Computed values

Q: What does HSE06 hybrid DFT give for Li2HfTiRh2Ge2 [P-4m2]?
A: The calculated smallest direct gap is 2.11 eV, the calculated band gap in the presence of spin-orbit coupling is 1.86 eV and the calculated spin-orbit-corrected direct band-gap energy is 2.03 eV.

Task: estimate the r2SCAN meta-GGA result for Ru3PdAl4 [Pmmm].
Answer: minimum ruthenium–aluminum bond distance d_min 2.53 Å and minimum palladium–aluminum bond distance d_min 2.59 Å

Q: What does r2SCAN meta-GGA give for NbMn2Pt9 [P4/mmm]?
A: The DOS at the Fermi level (SOC included) is 0.73 per eV per atom and the cohesive energy per atom with spin-orbit coupling (SOC) is 5.50 eV/atom.

Q: What does r2SCAN+rVV10 give for Ag2HgI4 [P-42m]?
A: The Pugh's ductility index (B/G) is 3.90, the longitudinal wave speed cL is 2.09 km/s, the transverse speed of sound is 0.92 km/s, the vm is 1.03 km/s, the Debye temperature (ΘD) is 93 K and the lower limit of lattice thermal conductivity is 0.20 W/(m K).
In the lab, Ag2HgI4 (I-4) shows a Debye temperature of 82 K (from elastic constants, longitudinal and transverse sound velocities).

Q: What does r2SCAN meta-GGA give for CdPuF5 [C2/c]?
A: The me* along c is 7.7 m₀.

Q: What does r2SCAN+rVV10 give for AgCd2GaSe4 [Pm]?
A: The silver 4d density of states at the Fermi energy per eV per silver atom is 0.083, the cadmium 4d density of states at the Fermi energy per eV per cadmium atom is 0.002, the gallium 4s density of states at the Fermi energy per eV per gallium atom is 0.019, the gallium 4p density of states at the Fermi energy per eV per gallium atom is 0.010 and the selenium 4p density of states at the Fermi energy per eV per selenium atom is 0.075.

Q: What does r2SCAN+U give for In2VO5 [Pna21]?
A: The second-order elastic constant C44 is 86.9 GPa, the second-order elastic constant C55 is 85.9 GPa and the second-order elastic constant C66 is 81.7 GPa.

Q: What does r2SCAN meta-GGA give for PdAu2Ge4 [P2/m]?
A: The number of electrons in occupied 4p states per Ge atom is 2.6 and the centroid of the occupied Ge 4p PDOS (EF = 0) is -3.68 eV.

Task: estimate the r2SCAN+rVV10 shifted to the HSE06 gap result for C7H16N2O4S [P-1].
Answer: refractive index at 589 nm in a direction 50° from the a axis 1.61, n (λ = 589 nm, E at 38° to b) 1.62 and RI at 589 nm (33° from the c axis) 1.64

Q: What does r2SCAN+U give for YCu3(OH)6Cl3 [P-3m1]?
A: The EFG Vzz (Y) is 8.61 ×10²¹ V/m², the asymmetry parameter of the electric field gradient at Y is 0.00, the EFG Vzz (Cu) is -15.1 ×10²¹ V/m², the asymmetry parameter of the electric field gradient at Cu is 0.02, the magnitude of the Cu quadrupole coupling constant is 80.1 MHz and the highest pure quadrupole resonance frequency of copper is 40.1 MHz.

Q: What does r2SCAN meta-GGA give for Na2CuH3 [Cmce]?
A: The minimum copper–hydrogen bond distance d_min is 1.63 Å and the minimum sodium–hydrogen bond distance d_min is 2.29 Å.

Task: estimate the r2SCAN meta-GGA result for double perovskite Sr2NdBiO6.
Answer: magnitude of the Bi quadrupole coupling constant 43.5 MHz and highest pure quadrupole resonance frequency of bismuth 6.88 MHz

Q: What does r2SCAN meta-GGA give for ScOsGe [P-62m]?
A: The L* is 76, the CIELAB red-green coordinate a* is 4, the CIELAB yellow-blue coordinate b* is 2 and the CIELAB chroma C* is 4.

Q: What does r2SCAN meta-GGA give for ScGaS2 [P63/mmc]?
A: The basal-plane hole effective mass is 0.38 m₀ and the mh* along c is 0.17 m₀.

Task: estimate the r2SCAN shifted to the HSE06 gap result for KRhIO6 [P312].
Answer: calculated energy difference ΔE (absorption onset minus band gap) 0.05 eV, direct-transition absorption onset at α = 10 × 10⁴ cm⁻¹ 2.11 eV, direct-transition absorption coefficient α(589 nm) 9.6 per μm and theoretical maximum power conversion efficiency of a 0.5 μm thick solar cell from direct absorption 21.3 %

Task: estimate the r2SCAN+U result for Li2MnV(P2O7)2 [P1].
Answer: Curie transition temperature 17 K, magnetic ordering temperature in the mean-field approximation 32 K, Curie–Weiss temperature 28 K, magnon band width 11 meV, spin-wave stiffness 14 meV Å² and exchange stiffness coefficient 0.13 pJ/m